Simulation summary

PET-MAD-S 1.6 (machine-learned potential) predicts that ordered CuCl0.75Br0.25 (P3m1, trigonal) has a Hill-averaged shear modulus GH of 10.41 GPa, a modulus of elasticity (Hill average) of 29.48 GPa, an elastic stiffness c11 of 71.10 GPa, an elastic stiffness c12 of 52.09 GPa, an elastic stiffness c13 of 46.81 GPa and an elastic stiffness c33 of 89.00 GPa.
SCAN gives GeCuPF (P4/mmm) a D(E) averaged from about 0.2 eV below to about 0.2 eV above EF of 0.148 states/eV per atom.
PBE predicts that BiCl9Cs3Sb (P3m1, trigonal) has a cell volume per atom of 36.5 Å³ per atom.
LAK gives Ga2GeTe4 (I-4m2, tetragonal) a D(E) averaged from about 0.2 eV below to about 0.2 eV above EF of 0.437 states/eV per atom.
r2SCAN predicts that CsNaTe (P4/nmm, tetragonal) has a calculated smallest valence-to-conduction band gap at the same k-point of 2.671 eV.
PBE+D3(BJ) gives CdHgS8Zn6 (P3m1, trigonal) a direction-averaged hole mass mh (harmonic mean) of 0.480 m₀.
PBEsol predicts that SnGeN2 (Ima2) (-2.25% biaxial strain in the (001) plane, other dimensions held) has a direction-averaged hole mass mh (harmonic mean) of 0.527 m₀, an E_strain of 12.81 meV/atom and a mean in-plane stress σ∥ (positive = tensile) of -6.713 GPa.
r²SCAN+D3(BJ)+SOC gives Zr3S2Se4 (P-3m1) (on the lattice of Pt3S2Se4) a D(E) averaged from about 0.2 eV below to about 0.2 eV above EF of 0.124 states/eV per atom.
r2SCAN gives CN2Ta3 (Amm2, orthorhombic) a D(E) averaged from about 0.4 eV below to about 0.4 eV above EF of 0.225 states/eV per atom.
PBEsol predicts that a sheet of GeSe has a calculated electronic band gap of 0.85 eV.
Measurements on FeNi (P4/mmm) find a = 2.533, c = 3.582 Å (diffraction). Measurements on FeNi (tetrataenite, P4/mmm) find a density of 8.275 g/cm³ (calculated from cell). PBEsol gives tetrataenite (FeNi) a calculated density of 8.850 g/cm³, a mean NN distance of 2.467 angstrom, a cell parameter a of 2.467 angstrom, a lattice parameter c of 3.531 angstrom and an average nearest-neighbor distance at the 12-coordinate Ni site of 2.477 angstrom.
When unstrained GaN (cubic, F-43m) is measured, the band gap is 3.23 eV (300 K). LDA gives zinc-blende gallium mononitride (F-43m, cubic) (+2.4% [001] uniaxial strain, lateral dimensions fixed) a calculated electronic band gap of 1.62 eV.